Calculated properties

HSE03 run on Ba2TiSnO6 (space group Pmm2), +2.4% biaxial strain in the (100) plane finished: calculated smallest direct gap = 3.013 eV
GW (G₀W₀@LDA) run on wurtzite LiCl, [0001] axis strained by +1.6%, remaining dimensions unchanged finished: calculated smallest direct gap = 8.801 eV; vs experiment: unstrained LiCl (Fm-3m): band gap = 9.4 eV
HSE06 run on oldhamite (CaS) finished: calculated smallest direct gap = 4.351 eV; vs experiment: smallest direct gap = 5.3 eV
WC run on ScPbPBr2 (space group P-6m2, #187) finished: calculated smallest direct gap = 1.152 eV
PBE0 run on Hf3TiO8 (space group P-4m2), at 16 GPa finished: calculated smallest direct gap = 4.643 eV
r2SCAN0 run on cubic SrHfO3 finished: calculated smallest direct gap = 6.811 eV; vs experiment: SrHfO3 (Pnma): band gap = 6.1 eV (film, spectroscopic ellipsometry)
PBEsol run on ordered Cd0.5Hg0.5Se (space group P3m1, #156), (11-20) plane strained biaxially by -4.5%, remaining dimensions unchanged (remark: doubtful: the gap is so narrow that the bands may be crossed or inverted) finished: calculated smallest direct gap = 0.079 eV
HSE06 run on NaNO3 (space group R32, #155) finished: calculated smallest direct gap = 5.367 eV
HSE06@PBE run on Li4AsCl (space group R-3m, #166) finished: calculated smallest direct gap = 1.064 eV
GW (G₀W₀@PBE) run on ZrPdS4 (space group P2/m), -1.2% biaxial strain in the (100) plane finished: calculated smallest direct gap = 1.066 eV
mBJ run on BaH2GeO4 (space group I-42d, #122) finished: calculated smallest direct gap = 6.808 eV
HSE06@PBE run on LuTaO4 (space group P-4m2, #115), under 15 GPa pressure finished: calculated smallest direct gap = 5.006 eV
HSE06 run on wurtzite AlN (space group P63mc), +1.6% uniaxial strain along [0001] finished: calculated smallest direct gap = 5.349 eV; vs experiment: unstrained AlN (P63mc): band gap = 6.02 eV (298 K, direct)
PBE run on CsPbBr2Cl (space group P4/mmm, #123), (110) plane strained biaxially by +2%, remaining dimensions unchanged finished: calculated smallest direct gap = 1.950 eV; vs experiment: unstrained CsPbBr2Cl (alloy, Pnma): band gap = 2.59 eV
PBE0@PBE run on Ba2LuNbO6 (space group Fm-3m, #225) finished: calculated smallest direct gap = 5.533 eV
GW (G₀W₀@PBE) run on HfGeO4 (space group P-4m2, #115) finished: calculated smallest direct gap = 2.099 eV
LDA (VWN) run on In2Al2AsSb3 (space group Pmm2, #25) finished: calculated smallest direct gap = 0.202 eV
HSE06 run on YIn5N6 (space group P2/m) finished: calculated smallest direct gap = 1.020 eV
PBE0@PBE run on CdZn2Se3 (space group P6_3mc, #186), at the lattice parameters of CdZn2S3 finished: calculated smallest direct gap = 2.989 eV
SCAN run on GeSi2S6 (space group C222, #21) finished: calculated smallest direct gap = 1.618 eV
GLLB-SC run on K2TaVO6 (space group Amm2) finished: calculated smallest direct gap = 3.880 eV
PBE run on B2AlGaO6 (space group R-3, #148), under 15 GPa pressure finished: calculated smallest direct gap = 5.432 eV
r2SCAN run on ordered Sc0.8Al0.2N (space group I4/mmm, #139) finished: calculated smallest direct gap = 0.464 eV
HSE06@PBE run on BaPbZr2O6 (space group Pmm2) finished: calculated smallest direct gap = 4.870 eV